C10H10N4 (P-1): calculated and measured properties

### Volume
| source | value | notes |
|---|---|---|
| experiment | 9.26 Å³/atom | 203 K, diffraction |
| r2SCAN+rVV10 | 8.78 Å³/atom | calculated |